TPSS run on rhombohedral InZnScO₄ (space group R3m, No. 160), (0001) biaxial strain, ε∥ = +1.5%, ε⊥ = 0 finished: calculated smallest valence-to-conduction band gap at the same k-point = 1.871 eV
DFT (PBE) run on lead(II) oxide (PbO), 2D sheet, lattice fixed to that of SnO finished: calculated smallest valence-to-conduction band gap at the same k-point = 3.071 eV
DFT (PBEsol) run on Mg3Sb2 (space group P-3m1), -0.75% biaxial strain in the (0001) plane finished: calculated smallest valence-to-conduction band gap at the same k-point = 1.210 eV
HSE06 hybrid DFT run on trigonal TiSiC₂ (space group P3m1, No. 156) finished: calculated smallest valence-to-conduction band gap at the same k-point = 1.673 eV
GLLB-SC run on GaPSe4 (space group I-4), -1.2% biaxial strain in the (001) plane finished: calculated smallest valence-to-conduction band gap at the same k-point = 3.117 eV
r²SCAN+rVV10 run on tetragonal SnGeO₂ (space group P4/nmm, No. 129) finished: calculated smallest valence-to-conduction band gap at the same k-point = 1.028 eV
GW (G0W0@PBE) run on hexagonal chromium disilicide, +3% [0001] uniaxial strain finished: calculated smallest valence-to-conduction band gap at the same k-point = 0.797 eV [experimental value: unstrained CrSi2 (P6222): smallest direct gap = 0.67 eV (optical absorption)]
LAK run on α-cesium lead bromide finished: calculated smallest valence-to-conduction band gap at the same k-point = 2.423 eV
HSE06@PBE run on rhombohedral AlBN₂ (space group R3m, No. 160), biaxially strained by +2% in the (0001) plane finished: calculated smallest valence-to-conduction band gap at the same k-point = 5.394 eV
HSE03 run on rhombohedral barium titanium sulfide (BaTiS₃) (space group R3m, No. 160) finished: calculated smallest valence-to-conduction band gap at the same k-point = 1.364 eV [experimental value: BaTiS3 (hexagonal, P63cm): band gap = 0.3 eV (approximate value)]
HSE06@PBE run on trigonal Zn₂CdMgO₄ (space group P3m1, No. 156) finished: calculated smallest valence-to-conduction band gap at the same k-point = 1.906 eV
HSE06@PBE run on cubic perovskite barium stannate finished: calculated smallest valence-to-conduction band gap at the same k-point = 2.441 eV [experimental value: smallest direct gap = 3.1 eV (cubic perovskite, single crystal, optical transmission)]